DFT results

According to r²SCAN, tetragonal Cr2NiB2 in P4/mbm has an absolute value of the nuclear quadrupole coupling constant of nickel of 8.52 MHz, a Ni NQR frequency ν_NQR (highest line) of 4.26 MHz, a principal component of the electric field gradient at the boron site of 0.22 ×10²¹ V/m², an asymmetry parameter η of the B EFG tensor of 0.24, an absolute value of the nuclear quadrupole coupling constant of boron of 0.216 MHz and a B NQR frequency ν_NQR (highest line) of 0.109 MHz.
At the r2SCAN+rVV10 level, orthorhombic CsLuFeS3 in Cmcm shows an absolute value of the nuclear quadrupole coupling constant of lutetium of 592 MHz, a Lu NQR frequency ν_NQR (highest line) of 122 MHz, a principal component of the electric field gradient at the iron site of 16.1 ×10²¹ V/m² and an asymmetry parameter η of the Fe EFG tensor of 0.31.
According to r²SCAN, monoclinic Ca6SeS5 in C2/m has a ⟨V_Bader⟩(Ca) of 13.4 Å3, a ⟨V_Bader⟩(Se) of 36.3 Å3 and a ⟨V_Bader⟩(S) of 33.3 Å3.
At the r2SCAN+rVV10 shifted to the HSE06 gap level, triclinic C9H13Cl2N3O4PtS in P-1 shows a refractive index n at 51° from [100] (λ = 589 nm) of 1.72, a refractive index n at 39° from [100] (λ = 589 nm) of 1.91 and a principal refractive index at 589 nm (axis inclined 41° to c) of 2.08.
At the r²SCAN level, tetragonal Fe4Al3B2 in P4/mmm shows a DOS at the Fermi level of 0.30 per eV per atom.
At the r2SCAN+rVV10 level, rhombohedral CaLa3Y3Se8 in R-3m shows a resistivity–mean free path product along the worst axis of 26.3 ×10⁻¹⁶ Ω m².
According to r²SCAN, tetragonal Ta4AlB in P4/mcc has a N(EF) with SOC of 0.46 per eV per atom and an atomisation energy per atom including spin-orbit effects of 7.10 eV per atom.
According to r²SCAN, CaAg4Si2 in Cmmm has an unscreened Drude plasma energy of 6.07 eV, a lowest bare plasma energy over all polarisations of 5.59 eV, a lowest bulk plasmon energy of 11.23 eV, a plasmonic quality factor −ε1/ε2 at 633 nm of 0.50, a percentage of solar radiation absorbed by an opaque slab of 36 % and a T_lum (film thickness 10 nm) of 39 %.
According to HSE, orthorhombic CaCrO4·H2O in Pbca has a computed minimum direct energy gap of 4.34 eV and a bandgap calculated with spin–orbit coupling (SOC) of 4.34 eV.
In the lab, InTe (I4/mcm) shows a bulk modulus of 28.7 GPa (high-pressure diffraction). According to r2SCAN+rVV10, hexagonal InTe in P63/mmc has a pressure derivative of the band gap of -161 meV/GPa, a computed volume deformation potential of the band gap aV of 3.45 eV, a computed direct-gap volume deformation potential aV of -0.45 eV and a modulus of hydrostatic compression of 21.5 GPa.
At the r2SCAN+rVV10 level, monoclinic VWTe4 in Cm (remark: metallic, and in good metals electrons carry most of the heat) shows a Pugh ratio (K/G) of 1.87, a longitudinal speed of sound of 3.08 km s⁻¹, a transverse acoustic velocity of 1.72 km s⁻¹, a Debye-averaged speed of sound of 1.92 km s⁻¹, a Debye temperature of 195 K and a minimum lattice thermal conductivity of 0.42 W m-1 K-1.
According to r²SCAN, orthorhombic La3Ge3Si in Imm2 has a La 5d PDOS at EF (states/eV/La atom) of 0.62, a La 4f PDOS at EF (states/eV/La atom) of 0.094, a Ge 4s PDOS at EF (states/eV/Ge atom) of 0.030, a Ge 4p PDOS at EF (states/eV/Ge atom) of 0.27 and a Si 3p PDOS at EF (states/eV/Si atom) of 0.21.
At the r²SCAN level, hexagonal AgNbS2 in P63/mmc shows an Ag 4d PDOS per atom integrated over occupied states of 9.8, an occupied Ag 4d band center relative to the Fermi level of -4.82 eV, a Nb 4d PDOS per atom integrated over occupied states of 4.2, an occupied Nb 4d band center relative to the Fermi level of -3.20 eV, a S 3p PDOS per atom integrated over occupied states of 4.5 and an occupied S 3p band center relative to the Fermi level of -4.27 eV.
According to r2SCAN+U, monoclinic CrVO4 in C2/m has a formation energy per atom of -2.3 eV per atom.
According to r2SCAN+rVV10 shifted to the HSE06 gap, NaCrGeS3 in P21/m has a refractive index n at 27° from [100] (λ = 589 nm) of 2.75, a principal refractive index at 589 nm (axis inclined 13° to c) of 3.49 and a refractive index nb at 589 nm of 3.53.
At the r²SCAN level, tetragonal VW5Mo2 in I4/mmm shows a free-carrier plasma frequency of 7.11 eV, a vF,rms of 8.79 ×10⁵ m/s, a ρλ of 9.12 ×10⁻¹⁶ Ω m², a min. plasma freq. of 7.09 eV, a plasma frequency along the direction where it is highest of 7.17 eV and a ρ0λ along the best axis of 8.99 ×10⁻¹⁶ Ω m².
At the r²SCAN level, orthorhombic Mg2Pt5Ge in Pbam shows a shortest Pt–Ge distance of 2.57 Å and a shortest Mg–Pt distance of 2.70 Å.
At the r²SCAN level, rhombohedral Rb2Pt(IO3)6 in R-3 shows a ⟨V_Bader⟩(Rb) of 24.6 Å3, a ⟨V_Bader⟩(Pt) of 12.4 Å3, a ⟨V_Bader⟩(I) of 16.6 Å3 and a ⟨V_Bader⟩(O) of 15.1 Å3.
According to r2SCAN+rVV10, monoclinic C19H13CoNO5 in C2/c has a hole effective mass along the b axis of 19 m0 and an effective hole mass parallel to a of 40 m0.
At the r2SCAN+rVV10 shifted to the HSE06 gap level, orthorhombic ZnC4N6 in Pnma shows an E_onset (direct absorption, α = 1/μm) of 6.13 eV, a computed E_onset − Eg of 0.03 eV, an E_onset (direct absorption, α = 10/μm) of 6.25 eV, an α_dir(589 nm) of 0.00 per μm and a limiting efficiency of a 0.5-micrometre-thick solar cell based on the direct absorption spectrum of 0.0 %.
According to HSE, rhombohedral CsLi6NbO6 in R-3m has a computed minimum direct energy gap of 5.47 eV and a bandgap calculated with spin–orbit coupling (SOC) of 5.23 eV.
At the r²SCAN level, orthorhombic Ca2AuSn in Amm2 shows an absorptive part of the interband relative permittivity at 3 eV of 9.5 and an absorptive part of the interband relative permittivity at 5 eV of 4.8.
At the r²SCAN level, orthorhombic La2Mg4IrAg in Amm2 shows an incompressibility of 56 GPa.
At the r²SCAN level, trigonal AcRhTeO6 in P312 shows a Te 5s PDOS per atom integrated over occupied states of 0.8, a Te 5s-band center vs. VBM (occupied states) of -10.23 eV, a Te 5p PDOS per atom integrated over occupied states of 1.3, a Te 5p-band center vs. VBM (occupied states) of -6.55 eV, an O 2p PDOS per atom integrated over occupied states of 4.8 and an O 2p-band center vs. VBM (occupied states) of -3.76 eV.
At the r2SCAN+rVV10 level, monoclinic MnRhSb6 in C2/m shows a C46 of -0.7 GPa.
At the r2SCAN + spin-orbit coupling level, C13H10NO2P in C2 shows a valence-band spin splitting of 0.00 meV and an energy separation of the spin-split conduction bands of 0.00 meV.
According to r²SCAN, hexagonal Sc10Si3Sb3 in P-62m has a principal component of the electric field gradient at the silicon site of 2.84 ×10²¹ V/m², an asymmetry parameter η of the Si EFG tensor of 0.31, a principal component of the electric field gradient at the antimony site of 11.1 ×10²¹ V/m², an asymmetry parameter η of the Sb EFG tensor of 0.10, an absolute value of the nuclear quadrupole coupling constant of antimony of 146 MHz and a Sb NQR frequency ν_NQR (highest line) of 43.7 MHz.
According to r²SCAN, trigonal Sc3GaCN in P-3m1 has a lightness (L*) of 75, a CIE a* of 0.00, a CIELAB b* (+ yellow, − blue) of 17 and a C* of 17.
At the r2SCAN+rVV10 shifted to the HSE06 gap level, BaCaTe2 in Pmmn shows a static refractive index n(0) of 2.39, an ε_inf of 5.72, a refractive index at a wavelength of 589 nm of 2.60, an optical birefringence (λ → ∞) of 0.017, a birefringence Δn at 589 nm of 0.036 and an E_onset (direct absorption, α = 1/μm) of 2.79 eV.
At the r2SCAN+rVV10 level, orthorhombic ThBrCl3 in Cmcm shows an electron effective mass along the c axis of 2.0 m0, an electron effective mass me* along the a direction of 2.4 m0 and an electron effective mass along [010] of 18 m0.
According to r2SCAN+rVV10, monoclinic C8H14Br2N2O2 in P21/c has an energy above the hull (EAH) of 213 meV atom⁻¹, a cohesive energy of 4.32 eV per atom and a volumetric mass density of 1.99 g cm⁻³.
At the r²SCAN level, monoclinic In5Se in C2/m shows a C11 of 83.1 GPa, a C12 of 8.7 GPa, a C13 of 17.5 GPa, a C22 of 48.8 GPa, a C23 of 31.8 GPa and a C33 of 49.4 GPa.